Simulation summary

Sn4Ge2STe5 in P3m1 | MACE-MPA-0 (machine-learned potential) | volume: 30.3 Å³/atom
ordered Sn0.6Ge0.1Si0.3 in R3m, (0001)-plane biaxial strain: -1.5% | PET-OMAD-S (machine-learned potential) | volume: 28.1 Å³/atom
W in Fd-3m, (001)-plane biaxial strain: +0.75% | DFT (LDA) | volume: 16.2 Å³/atom; vs measured: unstrained W (Im-3m): volume = 15.85 Å³/atom (298 K, diffraction)
Hf2VGe2 in P4/mbm | DFT (r2SCAN) | volume: 17.2 Å³/atom
ScAgLi2 in Fm-3m | DFT (LDA) | volume: 15.8 Å³/atom
Rb2MgF2I2 in I4/mmm | OFR2 | volume: 25.7 Å³/atom
Li2SnGeS4 in Cm | DFT (r2SCAN) | volume: 21.6 Å³/atom
BaMgIn3 in I-4m2 | AM05 | volume: 28.7 Å³/atom
La4PTe2Se in P2/m | hybrid DFT (HSE06) | volume: 30.7 Å³/atom
BaSb5O8 in P4/m | DFT-PBEsol | volume: 16.7 Å³/atom
Rb2Sc2P2S in I4/mmm | DFT (r2SCAN) | volume: 28.0 Å³/atom
C18H19Br2FeN6O3S2 in Cc | rVV10 | volume: 11.2 Å³/atom
YPd5Al4 in P4/mmm, uniaxially strained by -0.75% along [100] | hybrid DFT (HSE06) | volume: 15.5 Å³/atom
SrY4Se5 in R-3m | DFT-PBEsol | volume: 24.1 Å³/atom
BaMg2AsBi in P3m1 | DFT-PBEsol | volume: 29.9 Å³/atom
In2Ga2Al3As7 in R3m | PET-OMat-S (machine-learned potential) | volume: 25.3 Å³/atom
Mg4Zn2STe5 in P3m1 | PET-MAD-S 1.6 (machine-learned potential) | volume: 24.1 Å³/atom
Ti2C in P-3m1 | SCAN | volume: 13.1 Å³/atom
WAlS4 in Cmmm | r2SCAN+rVV10 | volume: 18.8 Å³/atom
MnFe3Co3Pt in Pmm2, +2.4% biaxial strain in the (010) plane | DFT-PBEsol | volume: 11.9 Å³/atom
Sr6In2O in Fm-3m | HSE12s | volume: 34.2 Å³/atom
NbNi2 in Fd-3m, (001)-plane biaxial strain: -0.8% | DFT (r2SCAN) | volume: 12.6 Å³/atom
BaMoSe3 in Pm-3m | DFT (r2SCAN) | volume: 25.6 Å³/atom
C8H16N2O8S2 in P-1, under 1.5 GPa | HSE06+D3 | volume: 8.5 Å³/atom; vs measured: C8H16N2O8S2 (P-1) at ambient pressure: volume = 9.32 Å³/atom (295 K, diffraction)